1. Hf4N (hafnium nitride) (Cmmm): PET-OMat-S (machine-learned potential) average volume per atom 18.6 Å3/atom
2. K2CdBr4 (potassium cadmium bromide) (C2/m): PET-OMAD-S (machine-learned potential) average volume per atom 30.8 Å3/atom
3. indium vanadate (InVO4) (I4_1/a): DFT (LDA) minimum optical phonon frequency ω_min at the Γ point (imaginary modes negative) 134.5 cm^-1
4. Mg2Zr3Cu intermetallic (P4/mmm): DFT (r2SCAN) ρ_calc 5.207 g cm⁻³, average nearest-neighbour interatomic distance 2.949 Å, unit cell dimension a 3.071 Å, lattice constant c 13.04 Å, average distance from the Zr site to its first coordination shell 3.105 Å
5. L12 Ni3Sn: DFT (LDA) average volume per atom 12.1 Å3/atom [experiment: volume = 13.03 Å³/atom (diffraction)]
6. stannite Cu2CdSnTe4, +1.6% [001] uniaxial strain: r2SCAN+rVV10 average volume per atom 29.8 Å3/atom
7. LaAlF6 (lanthanum aluminum fluoride) (Fm-3m): PBEsol+SOC formation enthalpy -3.81 eV atom⁻¹
8. LaAuSn (P63mc): DFT (r2SCAN) (remark: doubtful: the average over energy may be far from the value at the Fermi level itself, and can even change the other way) DOS near E_F (about ±0.2 eV) 0.247 states/eV per atom
9. Sr2ZnGe3 (strontium zinc germanide) (Cm): HSE03 DOS near E_F (about ±0.2 eV) 0.161 states/eV per atom
10. KMg2Cd2As3 (potassium magnesium cadmium arsenide) (R-3m): DFT (r2SCAN) calculated min. direct gap 0.612 eV
11. disilicon dinitride oxide (Si2N2O) (Cmc2_1), -1% [001] uniaxial strain: PET-OMat-S (machine-learned potential) E_strained − E_unstrained 1.171 meV atom⁻¹, axial stress under uniaxial loading (tensile positive) -3.076 GPa
12. MgCuLa intermetallic (P-62m): DFT (r2SCAN) formation enthalpy 0.06 eV atom⁻¹